Calculated properties

Compound & Functional & Theoretical energy gap [eV] & lab value \\
\hline
rock-salt InTe & r²SCAN & 0.00 & InTe (tetragonal TlSe-type, I4/mcm): band gap = 0.4 eV (77 K, scanning tunnelling spectroscopy) \\